Simulation summary

Task: estimate the MS-B86bl result for Ir5Al in P4/mmm.
Answer: volume 14.4 Å³ per atom

Q: What does BEEF-vdW give for Au5Bi2CoIn2 in P3m1?
A: The volume is 23.4 Å³ per atom.

Task: estimate the r²SCAN+D3(BJ) result for PSiTe2Ti2 in P-4m2.
Answer: volume 19.9 Å³ per atom

Task: estimate the PET-OMat-S (machine-learned potential) result for Cr7Ge in Pm-3.
Answer: volume 11.8 Å³ per atom

Task: estimate the HISS result for Pd2SbTe3 in P-3m1.
Answer: volume 24.1 Å³ per atom

Task: estimate the PET-MAD-S 1.6+D3(BJ) (machine-learned potential) result for Cl6InLu in C2/c.
Answer: volume 27.4 Å³ per atom

Task: estimate the SevenNet-0 (machine-learned potential) result for Al8AsN2P3Sb2 in C2.
Answer: volume 19.6 Å³ per atom

Q: What does SevenNet-l3i5 (machine-learned potential) give for MoNbTi6 in P4/mmm?
A: The volume is 16.8 Å³ per atom.

Q: What does PBEsol give for CoSnZn2 in P63/mmc?
A: The volume is 15.4 Å³ per atom.

Q: What does r²SCAN+D4 give for AlB2Sb3 in P63mc?
A: The volume is 21.5 Å³ per atom.

Q: What does HSE06 give for AgInSeTe in C2?
A: The volume is 31.1 Å³ per atom.

Q: What does r2SCAN give for Pb4N2HCl in R-3m?
A: The volume is 20.1 Å³ per atom.

Task: estimate the PBEsol result for HfO5W in C2/m (ordered Cm structure with 86% unlike-atom pairs).
Answer: volume 14.0 Å³ per atom

Task: estimate the r2SCAN result for Al4Fe7Sn in P-3m1 (remark: doubtful).
Answer: volume 13.1 Å³ per atom

Q: What does HSE12s give for Al4IrRh3 in P4/mmm?
A: The volume is 13.0 Å³ per atom.

Q: What does GFN1-xTB (tight binding) give for SiC (carborundum) in P-4m2 (ε_biax = +1% in the (001) plane)?
A: The volume is 11.4 Å³ per atom.
Measurements on unstrained SiC (R3m) find a volume of 10.35 Å³/atom (diffraction).